Calculated properties

compound, symmetry, case, theory, remark, result, experiment
In2SbBi, P4mm, -, PBE+D3(BJ), -, lattice parameter a 4.882 Å; c-axis lattice parameter 4.780 Å; density 8.166 g/cm^3; average nearest-neighbor distance ⟨d_NN⟩ 3.078 Å; shortest center-to-vertex distance in the In coordination polyhedron 3.064 Å; d_max from In to its first coordination shell 3.812 Å, -
high quartz (SiO2), -, uniaxial strain ∥ [1-100]: -0.75%, DFT (PBEsol), -, lattice parameter a 5.059 Å; c-axis lattice parameter 5.588 Å; density 2.407 g/cm^3; average nearest-neighbor distance ⟨d_NN⟩ 1.616 Å; shortest center-to-vertex distance in the Si coordination polyhedron 1.616 Å; d_max from Si to its first coordination shell 1.617 Å, "unstrained SiO2 (β-quartz, P6222): a = 5.01, c = 5.47 Å, density = 2533 kg/m³ (high-temperature phase)"
ordered W0.5Mo0.5S1.25Te0.75, Cm, -, PBE+D3(BJ), -, lattice parameter a 15.86 Å; lattice parameter b 3.284 Å; c-axis lattice parameter 11.24 Å; density 7.335 g/cm^3; average nearest-neighbor distance ⟨d_NN⟩ 2.478 Å; angle between the a and c axes of the conventional cell 121.5 degrees, -
CaCd2P2, P-3m1, under 6 GPa, DFT (PBEsol), -, lattice parameter a 4.161 Å; c-axis lattice parameter 6.689 Å; density 5.412 g/cm^3; average nearest-neighbor distance ⟨d_NN⟩ 2.614 Å, "CaCd2P2 (CaAl2Si2 type, P-3m1) at ambient pressure: a = 4.277, c = 7.031 Å (X-ray diffraction), density = 4.87 g/cm³ (X-ray density, X-ray diffraction)"
MgIrAs2, R3m, under 1.5 GPa, DFT (PBE), -, lattice parameter a 4.043 Å; c-axis lattice parameter 19.91 Å; density 6.476 g/cm^3; average nearest-neighbor distance ⟨d_NN⟩ 2.416 Å; shortest center-to-vertex distance in the Ir coordination polyhedron 2.351 Å; d_max from Ir to its first coordination shell 2.393 Å, -
Pt3TeSe5, P3m1, -, r²SCAN+D3(BJ), -, lattice parameter a 3.790 Å; c-axis lattice parameter 15.51 Å; density 9.536 g/cm^3; average nearest-neighbor distance ⟨d_NN⟩ 2.544 Å; shortest center-to-vertex distance in the Pt coordination polyhedron 2.527 Å; d_max from Pt to its first coordination shell 2.622 Å, -
ordered Cs1.5K0.5AgSb, Pm, (001)-plane biaxial strain: +1.5%, DFT (PBE), -, lattice parameter a 7.035 Å; lattice parameter b 6.900 Å; c-axis lattice parameter 7.307 Å; density 4.399 g/cm^3; average nearest-neighbor distance ⟨d_NN⟩ 3.291 Å; shortest center-to-vertex distance in the Cs coordination polyhedron 3.856 Å, -
RbFeNb2O7, Pmc21, -, PBE+U, -, lattice parameter a 11.07 Å; lattice parameter b 5.169 Å; c-axis lattice parameter 5.359 Å, -
ordered In0.25Ga0.25Al0.5N, P3m1, uniaxial strain ∥ [0001]: +1%, DFT (PBE), -, lattice parameter a 3.244 Å; c-axis lattice parameter 10.77 Å; density 4.981 g/cm^3; average nearest-neighbor distance ⟨d_NN⟩ 1.949 Å; shortest center-to-vertex distance in the Ga coordination polyhedron 1.984 Å; d_max from Ga to its first coordination shell 1.990 Å, -
AuLi2AsTe4, P-42m, -, DFT (PBEsol), -, lattice parameter a 6.172 Å; c-axis lattice parameter 6.227 Å; density 5.573 g/cm^3; average nearest-neighbor distance ⟨d_NN⟩ 2.664 Å; shortest center-to-vertex distance in the Au coordination polyhedron 2.685 Å; d_max from Au to its first coordination shell 2.685 Å, -
HfTi2VSi4, Pmmm, -, r2SCAN meta-GGA, -, lattice parameter a 3.595 Å; lattice parameter b 4.369 Å; c-axis lattice parameter 7.522 Å; density 6.149 g/cm^3; average nearest-neighbor distance ⟨d_NN⟩ 2.570 Å, -
Ta3PtSi4, Pm, -, DFT (PBEsol), -, lattice parameter a 5.039 Å; lattice parameter b 3.878 Å; c-axis lattice parameter 6.246 Å; density 11.71 g/cm^3; average nearest-neighbor distance ⟨d_NN⟩ 2.470 Å; angle between the a and c axes of the conventional cell 98.86 degrees, -
TiTa3Mo4, Cmm2, (010)-plane biaxial strain: -0.5%, r2SCAN meta-GGA, -, lattice parameter a 3.191 Å; lattice parameter b 4.665 Å; c-axis lattice parameter 17.78 Å; density 12.23 g/cm^3; average nearest-neighbor distance ⟨d_NN⟩ 2.695 Å; shortest center-to-vertex distance in the Mo coordination polyhedron 2.654 Å, -
TiTa2Nb3N6, Cm, -, DFT (PBEsol), -, lattice parameter a 16.06 Å; lattice parameter b 3.073 Å; c-axis lattice parameter 5.319 Å; density 10.34 g/cm^3; average nearest-neighbor distance ⟨d_NN⟩ 2.144 Å; angle between the a and c axes of the conventional cell 109.0 degrees, -
ordered CuIn0.5Ga0.5Se2, I-4, (001)-plane biaxial strain: -1.5%, DFT (PBE), -, lattice parameter a 5.689 Å; c-axis lattice parameter 11.78 Å; density 5.469 g/cm^3; average nearest-neighbor distance ⟨d_NN⟩ 2.462 Å; shortest center-to-vertex distance in the Se coordination polyhedron 2.430 Å; d_max from Se to its first coordination shell 2.634 Å, -
ZrO2, P42/nmc, uniaxial strain ∥ [001]: +1%, DFT (PBE), -, lattice parameter a 3.608 Å; c-axis lattice parameter 5.319 Å; density 5.912 g/cm^3; average nearest-neighbor distance ⟨d_NN⟩ 2.068 Å; shortest center-to-vertex distance in the O coordination polyhedron 2.068 Å; d_max from O to its first coordination shell 2.068 Å, "unstrained ZrO2 (tetragonal, P42/nmc): a = 5.11 Å (face-centred fluorite-type cell), density = 6.1 g/cm³ (theoretical density)"
Au3Cu5Sn8, Pm, uniaxial strain ∥ [001]: +2%, DFT (PBEsol), -, lattice parameter a 7.207 Å; lattice parameter b 4.199 Å; c-axis lattice parameter 10.60 Å; density 9.621 g/cm^3; average nearest-neighbor distance ⟨d_NN⟩ 2.634 Å; shortest center-to-vertex distance in the Au coordination polyhedron 2.619 Å, -
WZrS2Te2, P-6m2, (0001)-plane biaxial strain: +1%, rVV10, -, lattice parameter a 3.632 Å; c-axis lattice parameter 13.03 Å; density 6.630 g/cm^3; average nearest-neighbor distance ⟨d_NN⟩ 2.698 Å; shortest center-to-vertex distance in the S coordination polyhedron 2.621 Å; d_max from S to its first coordination shell 2.621 Å, -
Zn2PBr, R3m, (0001)-plane biaxial strain: -1%, PBE+D3(BJ), -, lattice parameter a 3.945 Å; c-axis lattice parameter 20.45 Å; density 4.366 g/cm^3; average nearest-neighbor distance ⟨d_NN⟩ 2.352 Å; shortest center-to-vertex distance in the Br coordination polyhedron 2.628 Å; d_max from Br to its first coordination shell 2.628 Å, -
TaMoS2Se2, P-6m2, -, PBE+D3(BJ), -, lattice parameter a 3.286 Å; c-axis lattice parameter 12.37 Å; density 7.167 g/cm^3; average nearest-neighbor distance ⟨d_NN⟩ 2.500 Å, -
Mg2CdFeO4, P4/mmm, under 2.5 GPa, DFT (PBEsol), -, lattice parameter a 3.970 Å; c-axis lattice parameter 5.768 Å; density 5.130 g/cm^3; average nearest-neighbor distance ⟨d_NN⟩ 2.102 Å; shortest center-to-vertex distance in the Mg coordination polyhedron 2.452 Å; d_max from Mg to its first coordination shell 2.455 Å, -
Bi2AuCuS4, Pm, (001)-plane biaxial strain: -1.5%, DFT (PBEsol), -, lattice parameter a 6.289 Å; lattice parameter b 3.941 Å; c-axis lattice parameter 7.107 Å; density 7.604 g/cm^3; average nearest-neighbor distance ⟨d_NN⟩ 2.442 Å; shortest center-to-vertex distance in the Bi coordination polyhedron 2.729 Å, -
pyrargyrite (Ag3SbS3), -, under 1 GPa, DFT (PBE), -, lattice parameter a 10.85 Å; c-axis lattice parameter 9.394 Å; density 5.637 g/cm^3; average nearest-neighbor distance ⟨d_NN⟩ 2.441 Å; shortest center-to-vertex distance in the S coordination polyhedron 2.431 Å; d_max from S to its first coordination shell 2.501 Å, "Ag3SbS3 (pyrargyrite, R3c) at ambient pressure: a = 11.06, c = 8.73 Å, density = 5.85 g/cm³ (298 K)"
ordered Sn2CdSe1.5Te1.5, P2/m, under 4 GPa, r2SCAN meta-GGA, -, lattice parameter a 7.347 Å; lattice parameter b 4.257 Å; c-axis lattice parameter 10.25 Å; density 6.833 g/cm^3; average nearest-neighbor distance ⟨d_NN⟩ 2.923 Å; mean distance between the cadmium site and the 6 closest atoms 2.937 Å, -
La2Co3, Cmce, uniaxial strain ∥ [001]: +1.6%, DFT (PBEsol), -, lattice parameter a 4.683 Å; lattice parameter b 10.04 Å; c-axis lattice parameter 7.706 Å; density 8.333 g/cm^3; average nearest-neighbor distance ⟨d_NN⟩ 2.570 Å; shortest center-to-vertex distance in the Co coordination polyhedron 2.341 Å, "La2Co3 (Cmce): a = 4.853, b = 10.35, c = 7.801 Å (diffraction, on the paper's own axes)"
ordered PbZr0.5Ti0.5O3, Pmm2, -, DFT (PBEsol), -, lattice parameter a 4.012 Å; lattice parameter b 7.941 Å; c-axis lattice parameter 4.264 Å; density 7.940 g/cm^3; average nearest-neighbor distance ⟨d_NN⟩ 2.036 Å; shortest center-to-vertex distance in the Pb coordination polyhedron 2.475 Å, -
ordered LiTa0.5Nb0.5O3, R3, (0001)-plane biaxial strain: -0.75%, DFT (PBE), -, lattice parameter a 5.211 Å; c-axis lattice parameter 14.48 Å; density 5.613 g/cm^3; average nearest-neighbor distance ⟨d_NN⟩ 1.953 Å; shortest center-to-vertex distance in the Li coordination polyhedron 2.120 Å; d_max from Li to its first coordination shell 2.324 Å, -
NaCuSe, P4/nmm, uniaxial strain ∥ [110]: +2.4%, DFT (PBEsol), -, lattice parameter a 4.047 Å; c-axis lattice parameter 6.765 Å; density 4.963 g/cm^3; average nearest-neighbor distance ⟨d_NN⟩ 2.648 Å; shortest center-to-vertex distance in the Se coordination polyhedron 2.511 Å; d_max from Se to its first coordination shell 2.511 Å, "unstrained NaCuSe (P4/nmm): a = 4.1, c = 6.82 Å (diffraction)"
HfC, R3m, (11-20)-plane biaxial strain: +1.2%, DFT (PBEsol), -, lattice parameter a 3.620 Å; c-axis lattice parameter 91.79 Å; density 10.16 g/cm^3; average nearest-neighbor distance ⟨d_NN⟩ 2.154 Å; shortest center-to-vertex distance in the C coordination polyhedron 2.130 Å; d_max from C to its first coordination shell 2.192 Å, "unstrained HfC (Fm-3m): density = 12.7 g/cm³ (ceramic, 298 K)"
AuCr2GaO4, C2/m, (001)-plane biaxial strain: +1%, DFT (PBEsol), not the ground state, lattice parameter a 12.75 Å; lattice parameter b 2.957 Å; c-axis lattice parameter 4.976 Å; density 7.771 g/cm^3; average nearest-neighbor distance ⟨d_NN⟩ 2.001 Å; shortest center-to-vertex distance in the O coordination polyhedron 1.947 Å, -
CdHgSeTe, P3m1, -1% uniaxial strain along [0001], DFT (PBEsol), -, lattice parameter a 4.475 Å; c-axis lattice parameter 7.227 Å; density 6.884 g/cm^3; average nearest-neighbor distance ⟨d_NN⟩ 2.695 Å; shortest center-to-vertex distance in the Hg coordination polyhedron 2.659 Å; d_max from Hg to its first coordination shell 2.778 Å, -
Ti5HfCN5, Cm, +1% uniaxial strain along [100], DFT (PBE), -, lattice parameter a 13.51 Å; lattice parameter b 3.047 Å; c-axis lattice parameter 6.095 Å; density 6.807 g/cm^3; average nearest-neighbor distance ⟨d_NN⟩ 2.118 Å; shortest center-to-vertex distance in the Hf coordination polyhedron 2.194 Å, -